## SnHfO3 (R-3, no. 148), two-dimensional structure, 2 monolayers
HSE06@PBE results
theoretical band gap Eg: 3.33 eV

## InAl2Se2S, sheet
GGA-PBE results
theoretical band gap Eg: 1.90 eV

## Al4P2AsSb (Cm), (010) surface, 10.1 Å film
HSE06@PBE results
theoretical band gap Eg: 1.32 eV

## Heusler TiCo2Mn (Fm-3m), (110) surface, 6.2 Å film
PW91 results
theoretical band gap Eg: 0.00 eV

## AsSbCl3I3, two-dimensional structure
PBE0@PBE results
theoretical band gap Eg: 4.58 eV

## LiBiBa6N2 (P-6m2, no. 187)
PBEsol+D3(BJ) results
theoretical band gap Eg: 0.00 eV

## Au2In2SnSb (Amm2)
optB88-vdW results
theoretical band gap Eg: 0.00 eV

## Mg2ZnCd3O6 (Cm, no. 8)
HSE results
theoretical band gap Eg: 1.82 eV

## Mo2S3Se (P21/m), sheet, 1 layer
LDA results
theoretical band gap Eg: 1.65 eV
observed: Mo2S3Se (alloy, P63/mmc): optical gap 1.79 eV (1 layer, photoluminescence)

## ordered Sn0.5Ge0.5 (I-4m2, no. 119)
r2SCAN+SOC results
theoretical band gap Eg: 0.00 eV

## (11-20) InGaAsSb surface (P3m1, no. 156), film 6.4 angstroms in thickness
GGA-PBEsol results
theoretical band gap Eg: 0.34 eV

## (100) In3P2As surface (I-4m2, no. 119), film 4.3 angstroms in thickness
HSE06@PBE results
theoretical band gap Eg: 2.30 eV

## hafnium disulfide (P6_3mc, no. 186), two-dimensional structure, 4 monolayers
PBE+D3(BJ) results
theoretical band gap Eg: 1.03 eV
observed: bulk HfS2 (hexagonal): band gap 2.0 eV (indirect)

## Pb2Sn2Se3S, sheet
GGA-PBEsol results
theoretical band gap Eg: 1.03 eV

## (010) silica surface (Cc, no. 9), film 12.8 angstroms in thickness
PBEsol+D3(BJ) results
theoretical band gap Eg: 1.85 eV
observed: bulk SiO2 (amorphous): band gap 8.9 eV (approximate)

## lithium fluoride, (001) slab, with a thickness of about 10 Å
HSE06@PBE results
theoretical band gap Eg: 8.73 eV